Simulation summary

In₈As₃PSb₄ (P3m1, No. 156) by PET-OMAD-S (machine-learned potential) => c44 17.86 GPa, ω_max(Γ) of the simulation cell 292.1 cm⁻¹, ΔH_mix relative to In₂AsSb (P3m1) and In₂PSb (P3m1) -0.311 meV atom⁻¹
Ga₂TeSe (P-6m2, No. 187) by MACE-MPA-0+D3(BJ) (machine-learned potential) => c44 13.98 GPa, ν_H 0.242
ilmenite-type LiNbO₃ (R-3, No. 148) by vdW-DF2 => c44 12.49 GPa, ν_H 0.331, longitudinal wave velocity of the polycrystalline aggregate 5.399 km/s, S-wave velocity of the polycrystalline material 2.712 km/s, Debye temperature from elastic wave velocities 395.9 K [measured: LiNbO3 (R3c): Poisson's ratio 0.25, longitudinal speed of sound 6570 m/s, or 6.57 km/s, transverse speed of sound 3.57 km/s; LiNbO3 (hexagonal, R3c): Debye temperature 560 K (single crystal)]
In₃Ga₂P₂As₃ (R3m, No. 160) by DFT-PBEsol => c44 29.76 GPa, ν_H 0.279, empirical Vickers hardness estimate 4.983 GPa, longitudinal wave velocity of the polycrystalline aggregate 4.572 km/s, S-wave velocity of the polycrystalline material 2.532 km/s, Debye temperature from elastic wave velocities 287.8 K
InAlCTe (R3m) by MACE-MPA-0 (machine-learned potential) (remark: doubtful: it relaxed to a cell whose proportions differ from the given one's by over 8%) => c44 14.23 GPa, ν_H 0.365, longitudinal wave velocity of the polycrystalline aggregate 3.900 km/s, S-wave velocity of the polycrystalline material 1.798 km/s, Debye temperature from elastic wave velocities 221.3 K
WMoS₂Se₂ (P-6m2, No. 187) by SevenNet-0+D3(BJ) (machine-learned potential) => c44 9.64 GPa, ν_H 0.332
Cd₂Zn₃S₃Se₂ (R3m, No. 160) by Stillinger-Weber (force field) => c44 33.35 GPa, ν_H 0.285, longitudinal wave velocity of the polycrystalline aggregate 4.996 km/s, S-wave velocity of the polycrystalline material 2.738 km/s, Debye temperature from elastic wave velocities 319.9 K
Hf₄CN₃ (I4/mmm, No. 139) by MACE-MPA-0 (machine-learned potential) => c44 153.5 GPa, ν_H 0.257
AgInTe₂ (P-4m2, No. 115) by DFT (r2SCAN) => c44 19.07 GPa, ν_H 0.350, longitudinal wave velocity of the polycrystalline aggregate 3.227 km/s, S-wave velocity of the polycrystalline material 1.548 km/s, Debye temperature from elastic wave velocities 159.9 K [measured: AgInTe2 (I-42d): Debye temperature 155.9 K (extrapolated to 0 K); AgInTe2 (diamond-like, I-42d): longitudinal speed of sound 3.159 km/s (ceramic, ultrasonic resonance interference), transverse speed of sound 1.516 km/s (ceramic, ultrasonic resonance interference)]
InAl₃O₆ (R3, No. 146) by MACE-MPA-0 (machine-learned potential) => c44 98.90 GPa
HfZr₂TiN₄ (P4/mmm, No. 123) by PET-MAD-S 1.6 (machine-learned potential) => c44 100.0 GPa, ν_H 0.247
Fe₂Co₂PtNi (P4/mmm, No. 123) by EAM (force field) => c44 120.2 GPa